Calculated properties

Task: estimate the r2SCANh result for zincblende GaN in F4̄3m, no. 216 (-2.4% equibiaxial strain in (001), other strain components zero).
Answer: calculated direct band gap 3.147 eV
Experiment gives unstrained GaN (zincblende, F-43m) a band gap of 3.3 eV (0 K).

Task: estimate the HSE06 result for Cd₄TaNbN₆ in C2, no. 5.
Answer: calculated direct band gap 1.961 eV, Voigt–Reuss–Hill shear modulus 35.78 GPa, E_VRH 97.83 GPa, ν_VRH 0.367, vL (polycrystal) 4.744 km s⁻¹ and shear sound speed (polycrystalline) 2.172 km s⁻¹

Q: What does OFR2 give for In₆WO₁₂ in R3̄, no. 148 ((0001) biaxial strain, ε = +3%)?
A: The calculated direct band gap is 2.027 eV.

Q: What does r²SCAN give for KTl₂TaO₄ in Cm, no. 8?
A: The calculated direct band gap is 3.579 eV.

Task: estimate the GW (G₀W₀@HSE06) result for Cs₂SrMgBr₆ in Fm3̄m, no. 225.
Answer: calculated direct band gap 6.789 eV

Task: estimate the DD-PBE0 result for In₂GaAlP₄ in Pm, no. 6 (uniaxial strain ε = -1% along [010]).
Answer: calculated direct band gap 1.626 eV

Task: estimate the HISS result for tetragonal zircon BiVO₄ ((001) biaxial strain, ε = +1.5%).
Answer: calculated direct band gap 4.551 eV, E_strained − E_unstrained 3.810 meV atom⁻¹ and half-trace of the in-plane stress tensor (compression negative) 2.776 GPa

Q: What does r2SCAN+rVV10 give for BN in Fmm2 (-2% biaxial strain in the (010) plane)?
A: The calculated direct band gap is 5.343 eV.
In experiments on BN (hexagonal (layered), P63/mmc), the smallest direct gap is 6.42 eV (film, 300 K, photocurrent excitation spectroscopy).

Task: estimate the LC-ωPBE result for Cd₂HfSnO₆ in R3, no. 146 ((0001) biaxial strain, ε = +1.5%).
Answer: calculated direct band gap 8.927 eV

Task: estimate the DD-r2SCANH result for SrMg₃SnN₄ in Cm, no. 8.
Answer: calculated direct band gap 2.544 eV

Q: What does LDA give for Mg₈SeTe₇ in P3m1, no. 156?
A: The calculated direct band gap is 1.794 eV.

Task: estimate the rSCAN result for Sc₂Te₂Se in Cc, no. 9 (shear strain of +3% between the [010] and [001] directions).
Answer: calculated direct band gap 0.816 eV

Q: What does PBE0-1/3 give for Sc₂GaN₃ in P3̄m1, no. 164?
A: The calculated direct band gap is 4.574 eV.

Task: estimate the HSE06 result for Al₂C₃N₆ in R3̄c, no. 167.
Answer: calculated direct band gap 4.256 eV

Q: What does MS2 give for KAg₂AsCl₆ in R3̄, no. 148?
A: The calculated direct band gap is 3.216 eV.

Q: What does HSE06 give for K₅H₄Br in Immm, no. 71?
A: The calculated direct band gap is 4.647 eV.

Task: estimate the HSEsol+SOC result for ScAs₃Se₄Te₂ in Cm, no. 8 (constrained to the ScSb₃Se₄Te₂ lattice).
Answer: calculated direct band gap 0.764 eV

Q: What does HSE06 give for Cu2HgSnS4 in I-42m (-1.6% uniaxial strain along [100])?
A: The calculated direct band gap is 0.838 eV, the E_strained − E_unstrained is 0.790 meV atom⁻¹ and the uniaxial stress (tension positive) is -0.708 GPa.
As measured, unstrained Cu2HgSnS4 (I-42m) has a band gap of 0.9 eV (powder, diffuse reflectance).

Task: estimate the GW (G₀W₀@r2SCAN) result for cristobalite-type BAsO₄ ((110) biaxial strain, ε = +1.2%).
Answer: calculated direct band gap 8.494 eV

Q: What does r2SCANh give for Ga₃AlSbAs₃ in P3m1, no. 156?
A: The calculated direct band gap is 0.448 eV.

Task: estimate the LDA result for NaNCO in R3m, no. 160 (P = 7.5 GPa).
Answer: calculated direct band gap 4.618 eV

Task: estimate the AM05 result for SrClI in P4/nmm, no. 129 (constrained to the SrBrI lattice).
Answer: calculated direct band gap 3.845 eV

Task: estimate the MVS result for ScAlO₃ in R3c, no. 161.
Answer: calculated direct band gap 5.543 eV

Task: estimate the r²SCAN result for Cs₃SO₄Br in P4̄3m, no. 215.
Answer: calculated direct band gap 4.021 eV